Simulation summary

- Cd2SeTe (space group R3m), (11-20) surface, 4.5 Å film: HSE06@PBE electron affinity 3.5 eV
- In2GaAs3(100) surface (space group Imm2), t_film = 6.4 Å: DFT-PBEsol electron affinity 4.4 eV
- TaReS4 (space group Pm), sheet, 2 ML: optB86b-vdW (remark: doubtful) electron affinity 4.6 eV
- InScO3 (space group C2/m), (100) surface, 23.0 Å film: DFT-PBEsol electron affinity 4.1 eV
- ZnO(10-10) surface, t_film = 5.7 Å: PBE+D4 electron affinity 4.6 eV; vs expt.: electron affinity 4.6 eV ((10-10) face)
- Cd3SSe2 (space group Imm2), (010) surface, 12.7 Å film: DFT-r2SCAN electron affinity 4.4 eV
- CdGeBr4Cl2, sheet: optB88-vdW electron affinity 5.4 eV
- InAlN2 (space group P3m1), (11-20) surface, 5.0 Å film: DFT-PBEsol electron affinity 4.5 eV
- ScAlN2 (space group C2/m), (010) surface, 7.6 Å film: DFT-PBEsol electron affinity 3.2 eV
- MgZnSSe(11-20) surface (space group P3m1), t_film = 6.1 Å: RPBE+D3 electron affinity 3.2 eV
- zinc-blende ZnS(110) surface (space group F-43m), t_film = 7.6 Å: rev-vdW-DF2 electron affinity 3.9 eV; vs expt.: electron affinity 3.8 eV ((110) face, photoemission ionisation energy minus band gap)
- WS2, sheet, biaxially strained in-plane by -2%: revPBE electron affinity 3.6 eV